ordered WSi1.5Ge0.5 (Amm2), +2.4% biaxial strain parallel to (001), zero out-of-plane strain by GGA-PBEsol -> electronic density of states near the Fermi level (within about 0.2 eV) 0.122 states/eV per atom, E(ε) − E(0) 25.16 meV/atom, average in-plane normal stress (+ tensile, − compressive) 11.58 GPa
CuAlAsCl (R3m) by PBE+D3(BJ) -> a-axis lattice constant 3.053 Å, lattice parameter c 25.71 Å, mass density 4.824 g/cm3, mean NN distance 2.478 Å
CsRbZrCl6 (F-43m) by GGA-PBE (remark: doubtful) -> electron effective mass m* 2.46 mₑ
La2Al3Pb (Pmm2) by DFT-LDA -> formation energy -0.47 eV/atom
SiO2 (silica) (I41/amd), ε_[100] = -0.8%, uniaxial by GGA-PBE -> lattice parameter c 8.558 Å, mass density 3.779 g/cm3, mean NN distance 1.775 Å, shortest Si nearest-neighbour distance 1.772 Å, maximum first-shell bond length around silicon 1.801 Å, ⟨ε⊥⟩ 0.198 % [experiment: unstrained SiO2 (amorphous, fused quartz fiber): density 2.2 g/cm³]
Y2AlGaO6 (R3), on the lattice of Sc2AlGaO6 by GGA-PBEsol -> mean NN distance 1.933 Å, mean distance d_avg of the 6 nearest atoms from the Y site 2.289 Å
Ba2VPtO6 (Fm-3m) by PBE+U -> maximum atom-resolved spin moment 0.390 μ_B
TaNb2Ru3 (P4/mmm), -3.6% biaxial strain parallel to (100), zero out-of-plane strain by SevenNet-0 (machine-learned potential) -> E(ε) − E(0) 62.26 meV/atom, average in-plane normal stress (+ tensile, − compressive) -18.32 GPa
W2MoO9 (P4/mmm) by GGA-PBE -> a-axis lattice constant 3.830 Å, lattice parameter c 11.49 Å, mass density 5.988 g/cm3, mean NN distance 1.914 Å
As (arsenic) (Cmce) by PBE+D3(BJ) (remark: without LO-TO splitting) -> highest Γ-point phonon frequency 252 cm-1 [experiment: highest zone-centre phonon 258 cm⁻¹ (orthorhombic, black phosphorus type, Raman spectroscopy)]
Sc2Ag5Al (R-3m), ε_[11-20] = -2%, uniaxial by GGA-PBE -> electronic density of states near the Fermi level (within about 0.2 eV) 0.610 states/eV per atom, E(ε) − E(0) 1.043 meV/atom, σ (uniaxial, tension positive) -0.743 GPa
Pd (palladium), -3% biaxial strain parallel to (001), zero out-of-plane strain by r²SCAN -> calculated VBM–CBM gap 0.00 eV [experiment: unstrained Pd (Fm-3m): band gap 0 eV (a metal, no gap)]
ordered Cd0.5Zn0.5O (P3m1) by BLYP (remark: doubtful: the gap is so narrow that the bands may be crossed or inverted) -> calculated minimum direct energy gap 0.108 eV
Bi2TiScO6 (Amm2), on the lattice of Bi2TiAlO6 by r2SCAN+rVV10 -> calculated VBM–CBM gap 0.00 eV
TaRu2Al (P4/mmm), uniaxial strain ∥ [100]: +1.5%, transverse dimensions constant by GGA-PBE -> mean NN distance 2.686 Å, shortest Ru nearest-neighbour distance 2.678 Å, maximum first-shell bond length around ruthenium 3.164 Å
CdSiAs2 (cadmium silicon arsenide) (P3m1), pressure: 2 GPa by CHGNet 0.3.0 (machine-learned potential) -> volume per atom 24.1 Å3/atom